Calculated properties

SrCuNiAs2(100) slab (I-4m2), 4.1 Å thick film by PET-OMat-S (machine-learned potential) -> specific surface energy 0.71 J/m^2
SbPO4(010) slab (P2_1/m), 18.2 Å thick film by HSE06@PBE -> calculated minimum direct band gap 5.028 eV
MoWS4 (P-6m2), Cl substituting for S (next to 3 W), 1 in 16 by MACE-MPA-0+D3(BJ) (machine-learned potential) -> substitution energy 0.61 eV
SnSi3CGe3 (Pmm2), Bi incorporated on the Sn sublattice, 1/4 substitution by DFT-LDA (remark: doubtful: it includes the strain energy of another functional's geometry) -> substitution energy 0.74 eV
TaTiAl8 (P2/m) by EAM (force field) (remark: doubtful: it relaxed to a cell whose proportions differ from the given one's by over 8%) -> volume 16.9 Å³ per atom
FeB4(010) slab (Pnnm), 10.6 Å thick film by DFT-LDA (remark: doubtful) -> electronic DOS in a window of about ±0.2 eV centered on the Fermi energy 0.267 states/eV per atom
AlB3P2As2 (R3m), (11-20) surface, 8.5 Å film by DFT (PBEsol) -> calculated minimum direct band gap 0.781 eV
GaBNSb (R3m), neutral Sb-on-B antisite, 28-atom cell by rev-vdW-DF2 -> electronic DOS in a window of about ±0.4 eV centered on the Fermi energy 0.197 states/eV per atom
CrIBr2, sheet by HSE06 hybrid DFT -> valence band maximum below the vacuum level 7.04 eV
zinc-blende ScN (F-43m), (110) surface, 5.1 Å film by DFT (PBEsol) -> CBM depth below vacuum 2.31 eV
Mn2SbBi (P-6m2) by MACE-MPA-0 (machine-learned potential) -> formation energy 0.05 eV atom⁻¹
rock-salt ZnTe (Fm-3m) by PET-MAD-S 1.6 (machine-learned potential) -> G_H 31.73 GPa, Young's modulus (Voigt–Reuss–Hill average) 79.95 GPa, C11 103.3 GPa, C12 31.53 GPa, C44 29.22 GPa, VRH Poisson's ratio 0.260; vs lab value: ZnTe (F-43m): shear modulus 23 GPa (polycrystal, 298 K), Young's modulus 61.1 GPa, Poisson's ratio 0.3 (isotropic average of measured elastic constants)
Fe2Ni(010) slab (Immm), 5.1 Å thick film by r2SCAN meta-GGA -> electronic DOS in a window of about ±0.2 eV centered on the Fermi energy 0.980 states/eV per atom, spin polarization near the Fermi level -68.93 %, largest local magnetic moment (spin contribution) 3.097 μ_B
CoNi3Si8 (Pm-3m) by PET-OMat-S (machine-learned potential) -> formation energy -0.40 eV atom⁻¹
Bi2InSbS2Te4, freestanding sheet by DFT-LDA (remark: doubtful) -> CBM depth below vacuum 4.50 eV
TiGeO4(001) slab (P2_1/c), 9.8 Å thick film by TPSS -> calculated minimum direct band gap 2.174 eV
LaTaO4(100) slab (I-4m2), 10.0 Å thick film by r2SCAN meta-GGA -> CBM depth below vacuum 2.85 eV
Cu2O (P42/nnm), P substituting for O, under +0.8% of biaxial strain in the (001) plane, 1 in 8 by SevenNet-0 (machine-learned potential) -> substitution energy 1.83 eV
Co10AgPd3 (Pm) by MACE-MPA-0 (machine-learned potential) -> G_H 84.05 GPa, Young's modulus (Voigt–Reuss–Hill average) 217.4 GPa, frequency of the highest optical mode at Γ in the computed cell 280.7 1/cm, ΔH_mix relative to Co5Pd2 (R-3m) and Co5Ag2 (R-3m) 3.625 meV per atom, VRH Poisson's ratio 0.293, longitudinal acoustic velocity (polycrystalline average) 5.476 km s⁻¹
ferroelectric LiTaO3(11-20) slab (R3c), 5.1 Å thick film by DFT (PBEsol) -> valence band maximum below the vacuum level 6.35 eV
Cd2Sb2O7 (Fd-3m), neutral Sb vacancy, simulation box of 44 atoms by HSE06 hybrid DFT -> calculated maximum gap around the Fermi energy 1.010 eV, calculated gap between the highest occupied and lowest unoccupied levels 0.285 eV, total spin magnetic moment of the cell 5 μ_B, largest local magnetic moment (spin contribution) 0.768 μ_B
BeS2 (Cccm), Lu incorporated on the Be sublattice, doped with 12.5% lutetium and biaxially strained by +4.5% in the (001) plane by DFT (PBEsol) (remark: doubtful) -> total spin magnetic moment of the cell 0.333 μ_B, largest local magnetic moment (spin contribution) 0.025 μ_B
Sb2STe2(010) slab (C2/m), 4.1 Å thick film by DFT (PBE) (remark: doubtful: the cells may differ in a second way, such as a distortion that only some of them made, so their differences needn't come from the stated change) -> valence band maximum below the vacuum level 5.17 eV
Ni3Cu3Al2(11-20) slab (R-3m), 8.1 Å thick film by DFT (PBE) -> electronic DOS in a window of about ±0.2 eV centered on the Fermi energy 0.596 states/eV per atom
HfTiSi4 (F222), Zr incorporated on the Hf sublattice, 1/6 substitution by DFT (PBEsol) -> lattice constant a 4.891 Å, b lattice parameter 8.370 Å, lattice parameter c 8.707 Å, mean dopant–neighbour distance over the 10 closest atoms 2.737 Å, per-atom volume change ΔV/V_0 0.297 %
HfZr2S2Se2Te2 (C2), Sb incorporated on the Zr sublattice (site 1 of 2), 1/6 substitution by rVV10 -> substitution energy 3.45 eV
Mg2Sc2AlGaO8 (Pm) by SevenNet-l3i5 (machine-learned potential) -> compression modulus 155 GPa
CuSnO2 (P4mm), sheet, 3 layers by PBE+D3(BJ) (remark: doubtful) -> energy of cleavage 0.44 J/m^2
PtNiSi2 (Pmn21), (100) surface, 7.0 Å film by MACE-MPA-0 (machine-learned potential) -> specific surface energy 1.59 J/m^2
Sn2Pt2S7Se (Cm), sheet, 1 layer by optB88-vdW -> calculated minimum direct band gap 1.879 eV
Cu3TaSe2S2 (Cmm2) by PET-OMat-S (machine-learned potential) -> ΔH_mix relative to Cu3TaS4 (P-43m) and Cu3TaSe4 (P-43m) -2.871 meV per atom
rhombohedral CrCl3 by HSE06 hybrid DFT -> calculated E_g 3.83 eV; vs lab value: optical gap 1.76 eV (single crystal, low-temperature absorbance)